Simulation summary

Task: estimate the rSCAN result for B2 RhAl (Pm-3m) (at 15 GPa).
Answer: calculated band gap 0.00 eV

Q: What does PBE+D3(BJ) give for 15R-ZnS (R3m) (at 3 GPa)?
A: The volume is 18.8 Å³/atom.
In the lab, ZnS (15-layer polytype, R3m) at ambient pressure shows a volume of 19.85 Å³/atom (diffraction).

Task: estimate the PBEsol result for Cs2LiInCl6 (P4/mmm) (+2.4% uniaxial strain along [110]).
Answer: mean transverse strain -0.733 %

Task: estimate the PBEsol result for Ti3HfSi2Ge2 (Pm, no. 6) (4.5 GPa).
Answer: density of states within about 0.2 eV of the Fermi level 0.273 states/eV per atom

Task: estimate the PBEsol result for Nb4CN3 (Pm-3m, no. 221) (using the Hf4CN3 cell parameters).
Answer: calculated band gap 0.00 eV

Q: What does PW91 give for PbBa2GeF12 (C2/m, no. 12)?
A: The volume is 15.6 Å³/atom.

Q: What does PET-OMat-S (machine-learned potential) give for Ni2CoRuSi8 (P4mm, no. 99) (under biaxial strain of +1% in the (001) plane, other dimensions fixed)?
A: The energy relative to the unstrained cell is 2.542 meV/atom and the mean in-plane stress, positive in tension is 2.950 GPa.

Q: What does PW91 give for Sn8S3Se5 (C2/m, no. 12)?
A: The volume is 27.3 Å³/atom.